Calculated properties

antiperovskite Ca₃NBi
functional: PBEsol
bulk modulus B0: 59 GPa

LuPO3 in R-3c
functional: PBEsol
remark: without LO-TO splitting
top zone-centre optical mode: 498 cm^-1

Cs2TeI6 in Fm-3m
functional: MACE-MPA-0 (machine-learned potential)
average volume per atom: 49.6 A^3/atom

tetragonal TaTiB₂ in P4/mmm, same cell size and shape as TiTaC₂
functional: MACE-MPA-0 (machine-learned potential)
bulk modulus B0: 401 GPa

B1 ScP, under 8 GPa
functional: PBEsol
λep: 0.113
average distance an electron travels between collisions at room temperature: 34.54 nm

CuAu-ordered GaInSb₂
functional: PBEsol
modulus of rigidity (Hill average): 24.10 GPa
VRH Young's modulus: 61.67 GPa
elastic modulus C11: 81.63 GPa
elastic modulus C12: 22.26 GPa
elastic modulus C13: 35.51 GPa
elastic modulus C33: 69.70 GPa

rhombohedral AlGa₃As₄ in R3m
functional: LDA
average volume per atom: 22.1 A^3/atom

tetragonal SiS₂, -4.5% isotropic strain within the (001) plane
functional: PBE+D3(BJ)
strain energy per atom: 6.888 meV atom⁻¹
average in-plane stress (tensile positive): -1.259 GPa

rhombohedral SnAu₅ in R32
functional: r²SCAN
DOS near EF (about ±0.2 eV): 0.243 states/eV per atom
ħω_p (directional average): 6.586 eV
ħω_p,ab: 6.895 eV
ωp ∥ c: 5.920 eV
directionally averaged resistivity–mean free path product: 12.39 10⁻¹⁶ Ω m²
ρ0λ within the basal plane: 11.21 10⁻¹⁶ Ω m²

L21 InPd₂Sc
functional: PBEsol
elastic modulus C44: 69.51 GPa
Poisson's ratio (Voigt–Reuss–Hill average): 0.360
speed of sound (longitudinal, polycrystalline): 4.612 km/s
polycrystalline shear wave velocity: 2.158 km/s
Debye temperature from elastic constants: 280.9 K

tetragonal MoNb in P4/nmm, 4:4 superlattice
functional: PBEsol
DOS near EF (about ±0.4 eV): 0.699 states/eV per atom

InGa2As3 in I-4m2
functional: PBEsol
elastic modulus C44: 44.94 GPa
Poisson's ratio (Voigt–Reuss–Hill average): 0.266
calculated Vickers hardness (empirical relation): 5.313 GPa
speed of sound (longitudinal, polycrystalline): 4.511 km/s
polycrystalline shear wave velocity: 2.549 km/s
Debye temperature from elastic constants: 290.7 K

wurtzite AlN in P6₃mc
functional: PBEsol on HSE06 bands + SOC
μh (⊥ c, 300 K): 26.92 cm2/V·s
mobility of holes in the c direction at room temperature: 154.2 cm2/V·s
average hole mobility in the strained plane at room temperature: 26.92 cm2/V·s
μh,⊥ (⊥ to strained plane, T = 300 K): 154.2 cm2/V·s
experiment: hole mobility = 14 cm²/(V s) (wurtzite, highest value), hole mobility = 14 cm²/(V s) (wurtzite, 300 K, intrinsic)

rhombohedral Y₂C in R-3m
functional: PBE
average volume per atom: 23.0 A^3/atom
experiment: volume = 22.71 Å³/atom (diffraction)

LiAlSi in F-43m, +2% biaxial strain in the (110) plane
functional: LDA
remark: without LO-TO splitting
top zone-centre optical mode: 377 cm^-1

trigonal CV₂ in P-3m1
functional: PBE
ΔEf: -0.52 eV/atom
experiment: CV2 (phase not stated): formation enthalpy = -147.4 kJ/mol